[r2SCAN+rVV10] BiSbSeTe2 in R3m, rhombohedral, nanosheet, 1L: calculated VBM–CBM gap = 1.1 eV
[HSE06@PBE] GaAlAsSb in P3m1, (11-20) surface, 4.2 Å film: calculated VBM–CBM gap = 2.2 eV
[DFT (PBE)] zirconium tin carbide Zr3SnC4 in P-43m, cubic: calculated VBM–CBM gap = 0.3 eV
[PBE0@PBE] Ga2Al3P4Sb in Cm, monoclinic: calculated VBM–CBM gap = 2.1 eV
[DFT-LDA] InS in R3m, sheet, 2 layers: calculated VBM–CBM gap = 1.2 eV; vs experiment: bulk InS (Pnnm): band gap 1.9 eV (single crystal, 300 K, optical measurements)
[DFT (PBEsol)] rock-salt aluminum nitride, (1 1 0) facet, 15.7 Å thick layer: calculated VBM–CBM gap = 1.2 eV; vs experiment: bulk AlN (wurtzite, P63mc): band gap 6.2 eV (300 K, direct)
[DFT-LDA] silver, (0 0 1) facet, 12.0 Å thick layer: calculated VBM–CBM gap = 0.0 eV; vs experiment: bulk Ag (Fm-3m): band gap 0 eV (a metal, no gap)
[HSEsol] rock-salt tin telluride in Fm-3m, cubic, (0 0 1) facet, 12.8 Å thick layer (remark: doubtful: the step to a band edge, which was taken from another method's bands, may not hold here): calculated VBM–CBM gap = 0.9 eV; vs experiment: bulk SnTe (Fm-3m): band gap 0.2 eV
[DFT (PBEsol)] Al3InAsSb3 in R3m, (11-20) surface, 17.3 Å film: calculated VBM–CBM gap = 0.5 eV
[hybrid DFT (HSE06)] FeTeS in Pmn21, orthorhombic: calculated VBM–CBM gap = 1.4 eV
[DFT (PBE)] InBP2 in R3m, rhombohedral, (11-20) facet, 7.4 Å thick layer: calculated VBM–CBM gap = 0.6 eV
[DFT (r2SCAN)] β-silicon carbide, (1 1 0) facet, 7.7 Å layer with hydrogen surface passivation: calculated VBM–CBM gap = 2.5 eV; vs experiment: bulk SiC (3C, F-43m): band gap 2.3 eV (indirect)